Calculated properties

La2Pd4GaAl3 in P-4m2, uniaxial strain ∥ [001]: -3.6% | r²SCAN+SOC | volume 19.6 Å³/atom
TaWCo3Cu in R3m | r²SCAN+rVV10 | volume 12.7 Å³/atom
MnFePtPd in Imm2, fixed MnFePtNi cell | DFT-LDA | density of states within about 0.4 eV of the Fermi level 1.220 states/eV per atom | largest spin moment on one atom 2.543 μB
Mg2NiO3 in P-3m1 | HSE03 | largest spin moment on one atom 1.691 μB
Ag2PuCl6 in C2/m | r2SCAN meta-GGA | largest spin moment on one atom 4.391 μB
Ti2TaAl3 in Cmmm, ε = -3.6% along [100], all other strain components zero | PBEsol+DMFT | largest lasting moment of a d shell in the paramagnet 0.210 μB | largest instantaneous moment of a d shell 1.633 μB | mass enhancement of the quasiparticles 1.161
W2NbGe2 in P4/mbm | r2SCAN meta-GGA | density of states within about 0.2 eV of the Fermi level 0.719 states/eV per atom
YCuS2 in C2/m, fixed YCuSe2 cell | HSE06 hybrid DFT | mean distance to the nearest neighbour 2.533 Å | mean distance from the S site to its 2 nearest neighbours 2.487 Å
UReB3 in P63/mmc, ε = +2.4% along [11-20], all other strain components zero | DFT (PBEsol) (remark: without LO-TO splitting) | top optical phonon 928 cm-1
B2 VRu in Pm-3m | BEEF-vdW | volume 13.6 Å³/atom; vs experimental value: volume 13.50 Å³/atom (diffraction)
Cd5Hg2Te7 in R3m, -1.5% biaxial strain in the (0001) plane | r2SCAN meta-GGA | lattice constant a 4.575 Å | lattice constant c 80.47 Å | density 6.341 g/cm³ | mean distance to the nearest neighbour 2.823 Å | shortest distance from Cd to its first shell of neighbours 2.820 Å | longest distance from Cd to its first shell of neighbours 2.837 Å
full-Heusler FeCo2Ga | SevenNet-0 (machine-learned potential) | shear modulus (Hill average) 55.74 GPa | Young's modulus (Hill average) 150.9 GPa | elastic constant C11 210.4 GPa | elastic constant C12 153.0 GPa | elastic constant C44 86.70 GPa | Poisson's ratio (Hill average) 0.354
L12 Ni3Fe | EAM (force field) | bulk modulus 159 GPa
PuPt in R-3m | PBEsol+SOC (remark: not the ground state) | density of states within about 0.2 eV of the Fermi level 2.239 states/eV per atom | largest spin moment on one atom 3.253 μB | largest orbital moment on one atom, in size 1.054 μB | energy relative to the Cmcm structure 352.8 meV/atom
InGa2AlAs4 in Pm, uniaxial strain ∥ [100]: -0.75% | DFT (PBEsol) | energy relative to the unstrained cell 0.431 meV/atom | uniaxial stress, positive in tension -0.718 GPa
Ag2BiSbSe4 in Cmme | PET-MAD-S 1.6 (machine-learned potential) (remark: without LO-TO splitting) | top optical phonon 182 cm-1